First-principles data

Task: estimate the PET-OMat-S (machine-learned potential) result for monoclinic Cu₂STe₂Zr in C2/m.
Answer: VRH shear modulus G 20.77 GPa, modulus of elasticity (Hill average) 53.48 GPa, ν_VRH 0.287, longitudinal acoustic velocity (polycrystalline average) 3.436 km/s, polycrystalline transverse sound velocity 1.877 km/s and θD from elastic constants 216.8 K

Q: What does OFR2 give for MgHf2Sn in P4/mmm?
A: The average volume per atom is 21 Å³/atom.

Task: estimate the MACE-MPA-0 (machine-learned potential) result for triclinic Cd₄SSe₂Te₃Zn₂ in P1 (-1% biaxial strain in the (100) plane).
Answer: strain energy Es 1.551 meV per atom and average of the two in-plane principal stresses (tension taken as positive) -0.836 GPa

Q: What does HSE06 give for rhombohedral AlInSe₃ in R3c (on the lattice of InAlS3)?
A: The calculated band gap is 2.2 eV.

Q: What does PBEsol give for trigonal C₅Si₃Ta₂ in P3m1 (-0.75% uniaxial strain along [0001])?
A: The average volume per atom is 12 Å³/atom.

Task: estimate the HSE06 result for monoclinic ordered Cs₀.₇₅Rb₀.₂₅Te in Pm.
Answer: calculated band gap 1.8 eV

Task: estimate the PBEsol result for rhombohedral Be₃Cd₂Te₇Zn₂ in R3m.
Answer: average volume per atom 27 Å³/atom

Q: What does r²SCAN give for TaNbW2Mo8 in P-1 (+1.2% biaxial strain in the (100) plane)?
A: The frequency of the lowest Γ-point optical mode (negative values denote imaginary frequencies) is 120.3 cm^-1.

Q: What does r2SCAN+rVV10 give for β-krypton difluoride?
A: The frequency of the lowest Γ-point optical mode (negative values denote imaginary frequencies) is 32.29 cm^-1.

Q: What does mTASK give for tetragonal Al₂GaP₂Sb in I-4m2 (remark: doubtful)?
A: The hole effective mass (harmonic mean over directions) is 0.277 m_0.

Task: estimate the HSE03 result for hexagonal MgTi₅ in P-6m2 (at 5 GPa).
Answer: frequency of the lowest Γ-point optical mode (negative values denote imaginary frequencies) 54.29 cm^-1

Q: What does MS0 give for rhombohedral K₃PS₃ in R3m?
A: The hole effective mass (harmonic mean over directions) is 5.943 m_0.

Task: estimate the HSE06 result for rhombohedral cadmium cyanamide in R-3m.
Answer: calculated band gap 3.6 eV

Q: What does PBEsol give for monoclinic Cl₅FNa₂Sn in Cm?
A: The formation energy per atom is -1.6 eV/atom.

Task: estimate the PET-OMat-S (machine-learned potential) result for rhombohedral barium titanium sulfide in R-3c.
Answer: average volume per atom 23 Å³/atom
Experiment gives BaTiS3 (P63/mmc) a volume of 22.92 Å³/atom (diffraction).

Q: What does PBEsol+D3 give for triclinic Cd₂Mg₃Te₆Zn in P1?
A: The hole effective mass (harmonic mean over directions) is 0.290 m_0 and the E_mix (ref. CdZn₂Te₃ and CdMg₂Te₃, both Cc) is 4.300 meV per atom.